When CsCl-type CoTi is calculated with DFT-r2SCAN, the mass density is 6.65 g/cm³, the cohesive energy per atom is 5.11 eV per atom and the total DOS at the Fermi energy is 0.577 per eV per atom.
In the lab, CaNi2Si (P63/mmc) shows a volume of 17.16 Å³/atom (diffraction). When CaNi2Si (P63/mmc) is calculated with DFT-r2SCAN, the volume per atom is 17 Å3/atom.
When Gd2Re2B2C (C2/m) is calculated with DFT-r2SCAN, the mass density is 11.04 g/cm³, the energy relative to competing phases is 6 meV atom⁻¹, the cohesive energy per atom is 6.61 eV per atom and the total DOS at the Fermi energy is 0.33 per eV per atom.
We ran vdW-DF3-opt2 on NbSeTe (C2/m, #12) and found that its mass density is 6.97 g/cm³ and its total DOS at the Fermi energy is 0.678 per eV per atom.